Within CHGNet 0.3.0 (machine-learned potential), palladium(II) selenide (PdSe) (P4₂/m) (under uniaxial strain of -3.6% in the [110] direction) is found to have a volume per atom of 20.5 Å^3/atom. Experimentally, unstrained PdSe (P42/mbc) has a volume of 19.50 Å³/atom (153 K, diffraction).

Within MACE-MPA-0 (machine-learned potential), HfTiGe₂O₈ (Cm) is found to have a volume per atom of 11.9 Å^3/atom.

TiIn (P4/mmm) was studied in WC, where its volume per atom equals 18.4 Å^3/atom.

Within DFT-r2SCAN, SnSi₃O₈ (C2/m) (ordered variant in C2/m) is found to have a volume per atom of 8.8 Å^3/atom.

hafnium zirconium nitride (Hf₄ZrN₅) (I4/mmm) was studied in DFT-r2SCAN, where its volume per atom equals 11.6 Å^3/atom.

Within DFT-r2SCAN, Ag₂Cu₃InSn₂ intermetallic (Pm) is found to have a volume per atom of 18.0 Å^3/atom.

YGa3N4 (Pm-3m) was studied in DFT (LDA), where its volume per atom equals 10.9 Å^3/atom.

Cd3Br4Cl2 (P-1) (-3.6% biaxial strain in the (100) plane) was studied in MACE-MPA-0+D3(BJ) (machine-learned potential), where its volume per atom equals 26.1 Å^3/atom.